First-principles data

With r2SCAN, we obtain for Hf4GaGeC2 (space group P-6m2) an a of 3.290 angstrom, a unit-cell edge length c of 13.66 angstrom, a D_calc of 11.41 g cm⁻³ and a nearest-neighbor distance averaged over all atoms of 2.425 angstrom.

When PbO2 (plattnerite, P42/mnm) is measured, the density is 9.63 g/cm³ (calculated from unit cell). With r2SCAN, we obtain for PbO2 (space group I4/m) an a of 11.22 angstrom, a unit-cell edge length c of 3.388 angstrom, a D_calc of 7.454 g cm⁻³ and a nearest-neighbor distance averaged over all atoms of 2.170 angstrom.

Calculations on CoZn6Pd (space group P4/mmm) (at 20 GPa) with r2SCAN yield an a of 3.615 angstrom, a unit-cell edge length c of 7.222 angstrom, a D_calc of 9.809 g cm⁻³, a nearest-neighbor distance averaged over all atoms of 2.512 angstrom, a distance from zinc to the closest atom in its first coordination shell of 2.497 angstrom and a longest Zn–neighbour distance in the first coordination sphere of 2.614 angstrom.

With r2SCAN, we obtain for perovskite YGaO3 an a of 5.544 angstrom, a unit-cell edge length b of 7.558 angstrom, a unit-cell edge length c of 5.263 angstrom, a D_calc of 6.225 g cm⁻³ and a nearest-neighbor distance averaged over all atoms of 2.035 angstrom.

With r2SCAN, we obtain for In2Ga3P2Sb3 (space group R3m) an a of 4.270 angstrom, a unit-cell edge length c of 52.56 angstrom, a D_calc of 5.199 g cm⁻³ and a nearest-neighbor distance averaged over all atoms of 2.566 angstrom.

Calculations on Sc2Ru3Co (space group R-3m) (uniaxial strain ε = +2% along [0001]) with PBEsol yield an a of 5.040 angstrom, a unit-cell edge length c of 12.49 angstrom, a D_calc of 8.196 g cm⁻³, a nearest-neighbor distance averaged over all atoms of 2.669 angstrom, a distance from scandium to the closest atom in its first coordination shell of 2.958 angstrom and a longest Sc–neighbour distance in the first coordination sphere of 3.102 angstrom.

Calculations on Nb2NiAl3 (space group R-3m) with r2SCAN yield an a of 5.112 angstrom, a unit-cell edge length c of 11.78 angstrom, a D_calc of 6.080 g cm⁻³ and a nearest-neighbor distance averaged over all atoms of 2.593 angstrom.

Calculations on Ti2W3Ni (space group C2) (P = 8 GPa) with r2SCAN yield an a of 5.178 angstrom, a unit-cell edge length b of 7.918 angstrom, a unit-cell edge length c of 4.985 angstrom, a D_calc of 13.15 g cm⁻³ and a nearest-neighbor distance averaged over all atoms of 2.587 angstrom.

Calculations on CsSbCl6 (space group R-3m) with HSE06 yield an a of 7.094 angstrom, a unit-cell edge length c of 19.21 angstrom, a D_calc of 2.780 g cm⁻³ and a nearest-neighbor distance averaged over all atoms of 2.579 angstrom.

With r2SCAN, we obtain for Hf4ZrN4 (space group I4/m) (-1.5% isotropic strain within the (001) plane) an a of 7.093 angstrom, a unit-cell edge length c of 4.574 angstrom, a D_calc of 12.43 g cm⁻³, a nearest-neighbor distance averaged over all atoms of 2.193 angstrom, a distance from hafnium to the closest atom in its first coordination shell of 2.182 angstrom and a longest Hf–neighbour distance in the first coordination sphere of 2.287 angstrom.

With r2SCAN, we obtain for HfTa4C3N (space group Cm) an a of 9.969 angstrom, a unit-cell edge length b of 4.453 angstrom, a unit-cell edge length c of 7.046 angstrom, a D_calc of 14.28 g cm⁻³, a nearest-neighbor distance averaged over all atoms of 2.152 angstrom and a ∠(a, c) of the conventional cell of 134.9 deg.

Calculations on MgFeCl6 (space group R-3) (non-spin-polarized) with PBEsol yield an a of 5.874 angstrom, a unit-cell edge length c of 15.75 angstrom, a D_calc of 3.099 g cm⁻³ and a nearest-neighbor distance averaged over all atoms of 2.256 angstrom.

In the lab, ZrRuSi (P-62m) shows a = 6.684, c = 3.672 Å. With r2SCAN, we obtain for ZrRuSi (space group P-62m) an a of 6.687 angstrom, a unit-cell edge length c of 3.687 angstrom, a D_calc of 7.689 g cm⁻³ and a nearest-neighbor distance averaged over all atoms of 2.577 angstrom.

With r2SCAN, we obtain for MgLaNi2Ga2 (space group P-3m1) (+0.8% isotropic strain within the (0001) plane) an a of 4.236 angstrom, a unit-cell edge length c of 7.012 angstrom, a D_calc of 6.401 g cm⁻³, a nearest-neighbor distance averaged over all atoms of 2.603 angstrom, a distance from magnesium to the closest atom in its first coordination shell of 2.645 angstrom and a longest Mg–neighbour distance in the first coordination sphere of 2.836 angstrom.

In experiments on C24H18N6 (P-1), a = 6.899, b = 8.655, c = 9.67 Å (single crystal, 298 K, single-crystal X-ray diffraction, on the paper's own axes). Calculations on C24H18N6 (space group P-1) (at 0.5 GPa) with r²SCAN+D3(BJ) yield an a of 6.640 angstrom, a unit-cell edge length b of 8.358 angstrom, a D_calc of 1.451 g cm⁻³, a nearest-neighbor distance averaged over all atoms of 1.154 angstrom, a distance from carbon to the closest atom in its first coordination shell of 1.081 angstrom and a longest C–neighbour distance in the first coordination sphere of 1.488 angstrom.

With r2SCAN, we obtain for La2Ag3Ni (space group Pmm2) an a of 3.788 angstrom, a unit-cell edge length b of 4.725 angstrom, a unit-cell edge length c of 7.886 angstrom, a D_calc of 7.768 g cm⁻³ and a nearest-neighbor distance averaged over all atoms of 2.771 angstrom.

With r2SCAN, we obtain for SnSi2 (space group Pmna) (uniaxial strain ε = +2% along [010]) an a of 4.017 angstrom, a unit-cell edge length b of 12.80 angstrom, a unit-cell edge length c of 5.675 angstrom, a D_calc of 3.980 g cm⁻³, a nearest-neighbor distance averaged over all atoms of 2.453 angstrom and a distance from tin to the closest atom in its first coordination shell of 2.606 angstrom.

Calculations on Ag3AlGa2S6 (space group P31c) with r2SCAN yield an a of 6.149 angstrom, a unit-cell edge length c of 13.68 angstrom, a D_calc of 5.059 g cm⁻³, a nearest-neighbor distance averaged over all atoms of 2.419 angstrom, a distance from silver to the closest atom in its first coordination shell of 2.422 angstrom and a longest Ag–neighbour distance in the first coordination sphere of 2.727 angstrom.

Calculations on AsTe2 (space group C2/m) with r2SCAN yield an a of 15.10 angstrom, a unit-cell edge length b of 4.018 angstrom, a unit-cell edge length c of 6.265 angstrom, a D_calc of 6.151 g cm⁻³, a nearest-neighbor distance averaged over all atoms of 2.695 angstrom and a ∠(a, c) of the conventional cell of 110.3 deg.

Calculations on Sr2Sc2O5 (space group P4/mmm) with HSE06 yield an a of 4.073 angstrom, a unit-cell edge length c of 7.865 angstrom, a D_calc of 4.393 g cm⁻³, a nearest-neighbor distance averaged over all atoms of 2.180 angstrom, a distance from scandium to the closest atom in its first coordination shell of 1.959 angstrom and a longest Sc–neighbour distance in the first coordination sphere of 2.063 angstrom.

In the lab, Zn2SiO4 (Imma) shows a = 5.74, b = 11.507, c = 8.396 Å (diffraction, on the paper's own axes) and a density of 5.34 g/cm³ (beta (modified spinel)). Calculations on Zn2SiO4-V (space group Imma) with HSE06 yield an a of 5.752 angstrom, a unit-cell edge length b of 11.53 angstrom, a unit-cell edge length c of 8.433 angstrom, a D_calc of 5.295 g cm⁻³, a nearest-neighbor distance averaged over all atoms of 1.791 angstrom and a distance from silicon to the closest atom in its first coordination shell of 1.635 angstrom.

Calculations on Nd4Co3Ge8 (space group Pmm2) with PBE yield an a of 4.204 angstrom, a unit-cell edge length b of 4.256 angstrom and a unit-cell edge length c of 16.52 angstrom.

With r2SCAN, we obtain for Pb3SnS4 (space group Pmn21) an a of 11.90 angstrom, a unit-cell edge length b of 5.996 angstrom, a unit-cell edge length c of 5.977 angstrom, a D_calc of 6.764 g cm⁻³ and a nearest-neighbor distance averaged over all atoms of 2.793 angstrom.

With r2SCAN, we obtain for Fr5BrClI3 (space group P1) (Cm order with 37% unlike pairs) an a of 5.431 angstrom, a unit-cell edge length b of 9.378 angstrom, a unit-cell edge length c of 12.12 angstrom, a D_calc of 4.748 g cm⁻³ and a nearest-neighbor distance averaged over all atoms of 3.749 angstrom.